{"compound": "potassium thiogallate", "space_group": "I4/mcm", "method": "r2SCAN-L", "atomic volume [A^3/atom]": 23.0}
{"compound": "nickel monosilicide", "space_group": "Immm", "method": "MACE-MPA-0 (machine-learned potential)", "remark": "doubtful: it relaxed to a cell whose proportions differ from the given one's by over 8%", "atomic volume [A^3/atom]": 12.4, "experimental value": "NiSi (Pnma): volume = 12.09 Å³/atom (diffraction)"}
{"compound": "MgInAlSe2S2", "space_group": "C2", "method": "PET-OMAD-S (machine-learned potential)", "atomic volume [A^3/atom]": 25.0}
{"compound": "Hf2Mn3Fe", "space_group": "R-3m", "system": "uniaxial strain ∥ [0001]: +2%", "method": "HSE06 hybrid DFT", "remark": "doubtful", "atomic volume [A^3/atom]": 17.6}